DFT results

| compound | space group | case | experiment | method | result |
|---|---|---|---|---|---|
| Pb4SnS4Se | Imm2 | - | - | DFT (PBEsol) | heat of formation -0.53 eV/atom |
| AlN (aluminum nitride) | P42/mnm | (110) face, thickness t = 13.1 Å | AlN (F-43m): smallest direct gap 5.93 eV (film, spectroscopic ellipsometry) | HSE12s | calculated minimum direct band gap 3.854 eV |